DFT results

Compound	Space group	Case	Functional	Remark	Electron affinity χ [eV]	measured
ordered Hf0.5Ti0.5O2(010) slab	P2_1/m, #11	7.3 Å thin film	HSE06	-	3.4	-
K2Te	Fm-3m	(111) surface, 9.5 Å film	PBEsol	-	1.5	-
ZrSnN2Cl2	-	sheet	PBEsol	-	5.7	-
Ga6Se5S	-	sheet	HSE06@PBE	doubtful	3.4	-
ordered Cd0.5Zn0.5Se(11-20) slab	R3m, #160	10.3 Å thin film	PBE+D3(BJ)	-	4.1	-
ordered In0.6Al0.4As(100) slab	Imm2, #44	6.3 Å thin film	PBEsol	-	4.7	-
wurtzite CdTe	P63mc	(10-10) surface, 11.9 Å film	PBE+D3(BJ)	-	3.9	CdTe (F-43m): electron affinity 4.28 eV
Li3PS2Se2(100) slab	P-42_1m, #113	15.4 Å thin film	LDA	-	4.0	-
ordered Hf0.25Zr0.5Ti0.25Se2	P2/m, #10	2D form, 2-layer slab	r²SCAN+D3(BJ)	-	5.4	-
ordered In0.8Ga0.2P(100) slab	Imm2, #44	6.1 Å thin film	PBEsol	-	4.7	-
GaAl2As3	P3m1	(11-20) surface, 4.0 Å film	PBEsol	-	3.8	-
SnO2	I4/m	(100) surface, 10.8 Å film	PBE	-	6.5	SnO2 (P42/mnm): electron affinity 4.9 eV
KI	-	thin (001)-oriented layer, around 11 Å in thickness	PBE	-	1.8	-
ordered GaSe0.5S0.5	P3m1, #156	2D form, 1-layer	optB88-vdW	doubtful	3.9	-
BiSbTe3	-	In substituting for Bi in a sheet, 1 in 4	HSE06@PBE	doubtful	4.5	-
ordered Si0.5Ge0.5(001) slab	C2/m, #12	slab thickness 13.4 Å, H-passivated	PBE0@PBE	-	3.1	-